{"compound": "cubic antiperovskite Ca3NBi", "method": "DFT (PBEsol)", "remark": "without LO-TO splitting", "ω_max(Γ) [cm^-1]": 303}
{"compound": "PtHgSi", "space_group": "F-43m, #216", "method": "SevenNet-l3i5 (machine-learned potential)", "remark": "without LO-TO splitting", "ω_max(Γ) [cm^-1]": 130}
{"compound": "Ta3WMo4N4", "space_group": "P4mm, #99", "method": "PET-MAD-S 1.6 (machine-learned potential)", "remark": "without LO-TO splitting", "ω_max(Γ) [cm^-1]": 636}
{"compound": "ordered In0.25Ga0.25Al0.5N", "space_group": "I-4, #82", "system": "uniaxial [100] strain of +2.4%", "method": "DFT-LDA", "remark": "without LO-TO splitting", "ω_max(Γ) [cm^-1]": 714}
{"compound": "Ca3Ru2O7", "space_group": "I4/mmm, #139", "method": "MACE-MPA-0 (machine-learned potential)", "remark": "without LO-TO splitting", "ω_max(Γ) [cm^-1]": 677}
{"compound": "Ge3N4", "space_group": "P31c", "system": "-2.4% biaxial strain in the (0001) plane", "method": "r2SCAN meta-GGA", "remark": "without LO-TO splitting", "ω_max(Γ) [cm^-1]": 932, "expt.": "unstrained Ge3N4 (Fd-3m): highest zone-centre phonon = 854 cm⁻¹ (polycrystal, Raman)"}
{"compound": "InGe", "space_group": "Pm-3m, #221", "method": "MACE-MPA-0 (machine-learned potential)", "remark": "without LO-TO splitting", "ω_max(Γ) [cm^-1]": 97}
{"compound": "zinc-blende InP", "space_group": "F-43m, #216", "system": "biaxially strained by -4.5% in the (001) plane", "method": "SCAN", "remark": "without LO-TO splitting", "ω_max(Γ) [cm^-1]": 321, "expt.": "unstrained InP (zincblende, F-43m): highest zone-centre phonon = 308.2 cm⁻¹ (4.2 K, quoted from earlier work)"}
{"compound": "ordered Sn0.125Si0.375Ge0.5", "space_group": "Pmm2, #25", "system": "biaxially strained by +2% in the (001) plane", "method": "DFT (PBE)", "remark": "without LO-TO splitting", "ω_max(Γ) [cm^-1]": 378}
{"compound": "CuInSe2", "space_group": "P3m1, #156", "system": "biaxially strained by -1% in the (0001) plane", "method": "PET-MAD-S 1.6 (machine-learned potential)", "remark": "without LO-TO splitting", "ω_max(Γ) [cm^-1]": 236, "expt.": "unstrained CuInSe2 (I-42d): highest zone-centre phonon = 212 cm⁻¹ (unpolarised far-infrared reflectivity)"}
{"compound": "PbGe2Se3", "space_group": "P-3m1, #164", "method": "DFT (PBE)", "remark": "without LO-TO splitting", "ω_max(Γ) [cm^-1]": 174}
{"compound": "AgInCl4", "space_group": "R-3m, #166", "method": "PET-OMat-S+D3(BJ) (machine-learned potential)", "remark": "without LO-TO splitting", "ω_max(Γ) [cm^-1]": 347}
{"compound": "Mg2AsI", "space_group": "R3m", "method": "PET-MAD-S 1.6 (machine-learned potential)", "remark": "without LO-TO splitting", "ω_max(Γ) [cm^-1]": 358}
{"compound": "Ba2LaTaO6", "space_group": "R-3, #148", "system": "biaxially strained by +3% in the (0001) plane", "method": "r2SCAN meta-GGA", "remark": "without LO-TO splitting", "ω_max(Γ) [cm^-1]": 749}
{"compound": "beta-SnSe", "space_group": "Cmcm", "system": "+1.6% biaxial strain in the (010) plane", "method": "rev-vdW-DF2", "remark": "without LO-TO splitting", "ω_max(Γ) [cm^-1]": 164}
{"compound": "ZrMoS4", "space_group": "P-6m2, #187", "method": "GFN1-xTB (tight binding)", "remark": "doubtful: it relaxed to a cell whose proportions differ from the given one's by over 8%; without LO-TO splitting", "ω_max(Γ) [cm^-1]": 364}
{"compound": "As2GaN3", "space_group": "P3m1, #156", "method": "MACE-MPA-0 (machine-learned potential)", "remark": "without LO-TO splitting", "ω_max(Γ) [cm^-1]": 610}
{"compound": "Ge3Si5", "space_group": "Amm2", "system": "+4.5% biaxial strain in the (001) plane, other dimensions held", "method": "Tersoff (force field)", "remark": "without LO-TO splitting", "ω_max(Γ) [cm^-1]": 445}
{"compound": "Lu2ZnS4", "space_group": "Fd-3m, #227", "method": "DFT (PBE)", "remark": "without LO-TO splitting", "ω_max(Γ) [cm^-1]": 338}
{"compound": "In3Al5N8", "space_group": "Pm", "method": "r2SCAN meta-GGA", "remark": "without LO-TO splitting", "ω_max(Γ) [cm^-1]": 796}
{"compound": "MgIn2SnO6", "space_group": "P-6m2, #187", "method": "MACE-MPA-0 (machine-learned potential)", "remark": "without LO-TO splitting", "ω_max(Γ) [cm^-1]": 618}
{"compound": "ordered Cd0.5Zn0.5Se0.5Te0.5", "space_group": "Pmm2, #25", "method": "Stillinger-Weber (force field)", "remark": "without LO-TO splitting", "ω_max(Γ) [cm^-1]": 302}
{"compound": "EuPbHfTiO6", "space_group": "F-43m", "method": "MACE-MPA-0 (machine-learned potential)", "remark": "without LO-TO splitting", "ω_max(Γ) [cm^-1]": 797}
{"compound": "Sn2SSe", "space_group": "R-3m", "system": "-1.5% biaxial strain in the (11-20) plane, other dimensions held", "method": "DFT (PBEsol)", "remark": "without LO-TO splitting", "ω_max(Γ) [cm^-1]": 190}